DFT results

zinc monoxide (ZnO) in No. 216, at 4 GPa | DFT-LDA | volume: 11.1 Å³/atom [experiment: ZnO (P63mc) at ambient pressure: volume = 11.90 Å³/atom (298 K, diffraction)]
cubic cadmium(II) telluride | PET-OMat-S (machine-learned potential) | volume: 36.4 Å³/atom [experiment: volume = 34.01 Å³/atom (diffraction)]
B2 PdCu in Pm-3m, +3% biaxial strain in the (110) plane | MEAM (force field) | volume: 13.1 Å³/atom [experiment: unstrained PdCu (Pm-3m): volume = 13.34 Å³/atom (diffraction)]
bcc elemental sodium | WC | volume: 36.4 Å³/atom [experiment: volume = 37.71 Å³/atom (5 K, diffraction)]
cadmium metagermanate ilmenite | PET-OMAD-S (machine-learned potential) | volume: 11.4 Å³/atom [experiment: CdGeO3 (C2/c): volume = 13.41 Å³/atom (diffraction)]
Li3Sb in Fm-3m | DFT (PBEsol) | volume: 17.1 Å³/atom [experiment: volume = 17.75 Å³/atom (diffraction)]
YInN2 in No. 115 | DFT (PBEsol) | volume: 16.6 Å³/atom
rutile ruthenia | DFT (PBE) | volume: 10.8 Å³/atom [experiment: volume = 10.46 Å³/atom (diffraction)]
YGaPb in No. 216 | DFT (PBEsol) | volume: 26.5 Å³/atom
ordered Sc0.5In0.5N in No. 160, +0.75% uniaxial strain along [11-20] | PET-OMat-S (machine-learned potential) | volume: 15.4 Å³/atom
Mg4Ag4BiSb3 in No. 215 | PET-OMAD-S (machine-learned potential) | volume: 23.0 Å³/atom
CdHgSeTe in P3m1 | DFT-LDA | volume: 30.2 Å³/atom
hexagonal molybdenum monophosphide, at 16 GPa | DFT (PBEsol) | volume: 13.3 Å³/atom [experiment: MoP (P-6m2) at ambient pressure: volume = 14.35 Å³/atom (diffraction)]
L12 TiPd3 in Pm-3m, -0.8% uniaxial strain along [001] | vdW-DF-cx | volume: 14.5 Å³/atom [experiment: unstrained TiPd3 (Pm-3m): volume = 13.94 Å³/atom (diffraction)]
antifluorite dilithium telluride in No. 225 | DFT (PBEsol) | volume: 22.3 Å³/atom [experiment: volume = 22.93 Å³/atom (diffraction)]
titanium monosulphide (TiS) in No. 129 | DFT (PBEsol) | volume: 14.8 Å³/atom [experiment: TiS (R-3m): volume = 14.86 Å³/atom (diffraction)]
LuRu in No. 221 | PET-OMAD-S (machine-learned potential) | volume: 17.8 Å³/atom [experiment: volume = 18.45 Å³/atom (diffraction)]
Ge2Sn in No. 141 | r2SCAN meta-GGA | volume: 26.8 Å³/atom
rock-salt barium monoselenide in No. 225 | DFT (PBE) | volume: 36.9 Å³/atom [experiment: volume = 35.94 Å³/atom (diffraction)]
Al2PAs in P-4m2, +4.5% biaxial strain in the (001) plane | PET-MAD-S 1.6 (machine-learned potential) | volume: 22.7 Å³/atom
NaNCO in No. 160 | MACE-MPA-0 (machine-learned potential) | volume: 15.0 Å³/atom [experiment: volume = 13.93 Å³/atom (diffraction)]
α-cesium hydrogen fluoride | PET-OMAD-S (machine-learned potential) | volume: 17.9 Å³/atom
Ta2NbRu3 in No. 123 | DFT (PBEsol) | volume: 15.6 Å³/atom
CoAl in P213 | PET-OMat-S (machine-learned potential) | volume: 12.1 Å³/atom
Ga in Cmce, +0.5% uniaxial strain along [100] | PET-OMAD-S (machine-learned potential) | volume: 19.1 Å³/atom [experiment: unstrained Ga (Cmce): volume = 19.47 Å³/atom (diffraction)]
RuPtAgTa in No. 216 | PET-OMAD-S (machine-learned potential) | volume: 15.5 Å³/atom
beta-cristobalite SiO2 in I-42d | DFT (PBEsol) | volume: 15.2 Å³/atom [experiment: SiO2 (P3121): volume = 12.56 Å³/atom (diffraction)]
MoCo2Ag in No. 123 | DFT-LDA | volume: 12.4 Å³/atom
tetragonal rutile tin(IV) oxide, -2% biaxial strain in the (001) plane | DFT (PBEsol) | volume: 11.9 Å³/atom [experiment: unstrained SnO2 (P42/mnm): volume = 11.92 Å³/atom (diffraction)]
alpha-MgH2 in P42/mnm | MACE-MPA-0+D3(BJ) (machine-learned potential) | volume: 9.7 Å³/atom [experiment: volume = 10.27 Å³/atom (diffraction)]
TaWN2 in P-6m2 | PET-OMat-S (machine-learned potential) | volume: 10.7 Å³/atom
wurtzite zinc monosulfide, at 8 GPa | PBE+rVV10L+U | volume: 17.4 Å³/atom [experiment: ZnS (P63mc) at ambient pressure: volume = 19.81 Å³/atom (diffraction)]